DFT results

Calculations on Cu4S3O in I-42m (5 GPa) with HSE06 yield a density of states N(E) averaged over approximately EF ± 0.2 eV of 0.320 states/eV per atom. With PBEsol, we obtain for Al2GaP3 in P3m1 a cell volume per atom of 20.3 Å^3/atom. With PBEsol, we obtain for strontium disulfide in C2/c a highest zone-center phonon frequency of the computed cell of 425.9 cm^-1. Calculations on 1T-titanium diselenide with r2SCAN+D3(BJ) yield a density of states N(E) averaged over approximately EF ± 0.4 eV of 0.311 states/eV per atom. With r2SCAN+D3(BJ), we obtain for orthorhombic cadmium diphosphide a min. optical phonon freq. at Γ (imag. as negative) of 56.88 cm^-1, a mean clamped-ion dielectric constant of 8.761 and a long-wavelength index of refraction (isotropic average) of 2.960. As measured, CdP2 (P43212) has a refractive index of 3.281 (single crystal, at 632.8 nm, along c, 293 K). As measured, CdP2 (tetragonal) has an electronic permittivity of 8.1 (single crystal, in the basal plane, 300 K, infrared reflectivity oscillator fit). With r2SCAN+D3(BJ)-ATM, we obtain for YSc2InN in P4/mmm a density of states N(E) averaged over approximately EF ± 0.2 eV of 0.466 states/eV per atom. Calculations on RbZn4P2Bi in R-3m with optB86b-vdW yield a density of states N(E) averaged over approximately EF ± 0.2 eV of 0.164 states/eV per atom. With r²SCAN, we obtain for Ru2SrGeP in I4mm an ab-plane electron-phonon resistivity at 300 K of 25.02 uOhm cm, a c-axis resistivity due to electron-phonon scattering at 300 K of 19.04 uOhm cm, a λ of 0.312 and an electron mean free path at 300 K of 7.749 nm. With PBEsol, we obtain for ZnCaO2 in Cmcm a calculated E_gap of 2.25 eV. Calculations on V3ScO6 in R3 with PBEsol yield a cell volume per atom of 10.2 Å^3/atom. Calculations on Ca6La3SrBa2 in I4mm (+1.5% biaxial strain parallel to (110)) with r²SCAN yield an out-of-plane strain normal to (110) of -1.488 %. Calculations on Al2SrB2O7 in R32 with r²SCAN yield a D_calc of 2.731 g/cm^3, an avg. NN distance rNN of 1.546 Å, a unit-cell parameter a of 4.903 Å, a c lattice constant of 24.11 Å and an average distance from Al to its 4 nearest neighbors of 1.750 Å. In experiments on Al2SrB2O7 (R32), a = 4.904, c = 23.935 Å (diffraction).